IrPdV14 [No. 221]; rSCAN (remark: doubtful: the average over energy may be far from the value at the Fermi level itself, and can even change the other way); density of states within about 0.4 eV of the Fermi level: 1.161 states/eV per atom
Co4Pt [No. 87]; r²SCAN; magnetic moment: 1.57 μB per atom
Au4HfSc(010) surface [No. 12], 5.3 Å film; HSE12s; density of states within about 0.2 eV of the Fermi level: 0.602 states/eV per atom
InGa3N2Sb2 [R3m], (11-20) surface, 7.6 Å film; HSE06; theoretical smallest direct gap: 0.519 eV
F6GeHg [No. 148], neutral antisite Ge on the Hg sublattice, 32-atom cell, from the pure elements; LDA (remark: doubtful: it includes the strain energy of another functional's geometry); formation energy: -1.89 eV
potassium lead tribromide (KPbBr3) [No. 63]; PBEsol; bulk modulus: 19 GPa
LiS2Sn(10-10) surface [No. 166], 6.5 Å film; HSE06; work function: 4.60 eV
Ca2NiZn7 [No. 115]; HSE06 (remark: doubtful); density of states within about 0.4 eV of the Fermi level: 0.343 states/eV per atom
tetragonal InTe [I4/mcm]; HISS; volume: 32.9 Å³ per atom; vs observed: InTe (Fm-3m): volume 29.22 Å³/atom (diffraction)
S6Se4Sn5, substitutional As impurity at the S site (site 2 of 3) in a sheet, 1 in 12; HSE06; work function: 6.48 eV
GaInSe2 [No. 12]; r2SCAN+D3(BJ); electron effective mass: 0.13 electron masses
La4Pd2Sn5(110) surface [No. 12], 12.9 Å film; HSE06; theoretical band gap: 0.00 eV
Al4As3InSb2(100) surface [No. 44], 8.4 Å film; HSE06; surface energy: 0.64 J/m²
CaSnZnCdO4 [Pm]; HSE06; mean distance from Zn to its 4 nearest neighbours: 1.993 Å; mean distance from Cd to its 4 nearest neighbours: 2.296 Å
Mn3O6Re(010) surface [No. 14], 5.2 Å film; HSE06 (remark: not the ground state; doubtful: the result may have an error that comes from the set-up or the analysis); largest spin moment on one atom: 4.180 μB
Co3CuMg2O6 [No. 6]; r²SCAN (remark: not the ground state); formation energy: -1.61 eV per atom